First-principles data

With DFT-PBE, we obtain for Heusler Ni2NbGa (Fm-3m, #225) a lattice parameter along the a axis of 5.989 Å. Experimentally, Ni2NbGa (Fm-3m) has a = 5.958 Å (Cu2MnAl type).

With revTPSS, we obtain for fluorite CaF2 a lattice parameter along the a axis of 5.467 Å. As measured, CaF2 (Fm-3m) has a = 5.45 Å.

Calculations on lacunar spinel GaNb4S8 with vdW-DF3-opt2 yield a lattice parameter along the a axis of 9.980 Å. In the lab, it shows a = 9.985 Å (293 K, diffraction).

With DFT-HSE06, we obtain for BaEu2ZnO5 (Pnma) a lattice parameter along the a axis of 12.499 Å, a lattice constant b of 5.770 Å and a unit-cell parameter c of 7.194 Å. Experiment gives it a = 12.536, b = 5.791, c = 7.179 Å (powder X-ray Rietveld refinement, on the paper's own axes).